Computed values

At the r2SCAN+U level, Co2O3 (C2/m, no. 12) shows a cell volume per atom of 10 A^3/atom.
At the r2SCAN level, NaTa3BS4 (Pm) (no spin) shows a cell volume per atom of 18 A^3/atom.
At the r2SCAN+rVV10 level, Cs2FeSbSe4 (P-1, no. 2) shows a cell volume per atom of 35 A^3/atom.
According to r2SCAN, Na2MoO4 (Fddd) has a cell volume per atom of 15 A^3/atom. Experiment gives Na2MoO4 (Fd-3m) a volume of 13.50 Å³/atom (298 K, diffraction).